Computed values

Calculations on a 2D slab of SbAsO4 with HSE06@PBE yield an electron affinity of 2.41 eV. Calculations on the (110) surface of B1 lead selenide (film 19.2 angstroms in thickness) with DFT-r2SCAN yield an electron affinity of 4.10 eV. Experiment gives PbSe (Fm-3m) an electron affinity of 4.2 eV. Calculations on a 2D slab of BiSb3Se6 [Cm, monoclinic] (2-layer slab) with r²SCAN+D3(BJ) yield an electron affinity of 4.90 eV. Calculations on the (100) surface of ordered Ga0.2Al0.8P0.6As0.4 [Imm2, orthorhombic] (film 7.9 angstroms in thickness) with PBE0@PBE yield an electron affinity of 3.65 eV. Calculations on a 2D slab of MoSeTe [P63mc, hexagonal] (1L) with vdW-DF-C09 (remark: doubtful) yield an electron affinity of 3.46 eV. Calculations on the (010) surface of fergusonite yttrium niobate [C2/c, monoclinic] (film 10.9 angstroms in thickness) with DFT-PBE yield an electron affinity of 3.66 eV. With DFT (LDA), we obtain for a 2D slab of ordered BiSbSe1.5Te1.5 an electron affinity of 5.21 eV. Calculations on a sheet of WMoS4 [Pmma] (2 layers) with PBE0@PBE yield an electron affinity of 3.49 eV. With r²SCAN+D3(BJ)-ATM, we obtain for the (100) surface of Na2KAsO4 [I-42m, tetragonal] (film 14.3 angstroms in thickness) an electron affinity of 2.65 eV. With r²SCAN+D3(BJ), we obtain for a 2D slab of 3R-tungsten disulfide (2-layer slab) (remark: doubtful) an electron affinity of 4.02 eV. Calculations on the (010) surface of ordered AlP0.2As0.6Sb0.2 [Imm2, orthorhombic] (film 4.1 angstroms in thickness) with DFT-PBEsol yield an electron affinity of 3.69 eV. With DFT-PBEsol, we obtain for the (100) surface of AlSc2N3 [Cmc21, orthorhombic] (film 5.3 angstroms in thickness) an electron affinity of 2.06 eV. With optB88-vdW, we obtain for a 2D slab of P-copper tungsten sulfide (4-layer slab) an electron affinity of 4.58 eV. With DFT (LDA), we obtain for the (11-20) surface of Al2NP [P3m1, trigonal] (film 3.4 angstroms in thickness) an electron affinity of 3.32 eV. With DFT-PBE, we obtain for the (11-20) surface of HgZnSSe [R3m] (4.1 Å film) an electron affinity of 3.95 eV. With DFT-PBEsol, we obtain for the (010) surface of BaSeS [Cc, monoclinic] (film 4.8 angstroms in thickness) an electron affinity of 3.61 eV. Calculations on a 2D slab of boron nitride with BLYP yield an electron affinity of 1.49 eV. Calculations on the (11-20) surface of MgCdS2 [P3m1] (6.2 Å film) with DFT-PBE yield an electron affinity of 3.66 eV. Calculations on the (110) surface of cubic cadmium selenide [F-43m, cubic] (film 4.4 angstroms in thickness) with DFT-PBE yield an electron affinity of 3.88 eV. Measurements on CdSe (P63mc) find an electron affinity of 4.87 eV (photoemission ionisation energy minus band gap). Calculations on the (10-10) surface of w-aluminum nitride (film 16.2 angstroms in thickness) with vdW-DF-cx yield an electron affinity of 2.86 eV. In experiments on AlN (wurtzite, P63mc), the electron affinity is 1.9 eV (298 K). Calculations on the (10-10) surface of Al3In3SbP2As3 [P31m, trigonal] (film 6.2 angstroms in thickness) with HSE06@PBE yield an electron affinity of 4.19 eV. Calculations on the (001) surface of hafnium oxide [Pbca, orthorhombic] (film 10.1 angstroms in thickness) with HSE06@PBE yield an electron affinity of 3.38 eV. Experiment gives HfO2 (phase not stated) an electron affinity of 2.7 eV. Calculations on the (010) surface of GeSi2N4 [P21/m, monoclinic] (film 5.9 angstroms in thickness) with rev-vdW-DF2 yield an electron affinity of 4.77 eV. Calculations on the (010) surface of HgP4 [P21/c, monoclinic] (film 13.0 angstroms in thickness) with HSE06@PBE yield an electron affinity of 4.15 eV. With r²SCAN+D4, we obtain for a 2D slab of InSbSe3 [R3m, rhombohedral] (1L) (remark: doubtful) an electron affinity of 5.07 eV. With HSE06@PBE, we obtain for the (101) surface of PtS [P42/mmc] (12.1 Å film) an electron affinity of 4.85 eV. Calculations on the (11-20) surface of ordered In0.4Ga0.2Al0.4P [R3m, rhombohedral] (film 6.0 angstroms in thickness) with DFT-r2SCAN yield an electron affinity of 4.77 eV. With PBE+D3(BJ), we obtain for a 2D slab of 3R-MoSSe (2-layer slab) (remark: doubtful) an electron affinity of 3.57 eV. Calculations on the (111) surface of cubic cadmium fluoride (film 9.5 angstroms in thickness) with DFT-PBEsol yield an electron affinity of 5.31 eV. As measured, CdF2 (fluorite, Fm-3m) has an electron affinity of 4 eV (single crystal, photoemission yield). Calculations on the (11-20) surface of GaInNSb [P3m1, trigonal] (film 3.9 angstroms in thickness) with RPBE+D3 yield an electron affinity of 3.36 eV. Calculations on the (110) surface of zinc-blende Si0.5Ge0.5 (H-passivated thin film, t = 3.9 Å) with DFT-PBEsol yield an electron affinity of 2.87 eV. Calculations on the (11-20) surface of zinc germanium nitride [R3m, rhombohedral] (film 6.4 angstroms in thickness) with DFT-PBE yield an electron affinity of 4.88 eV.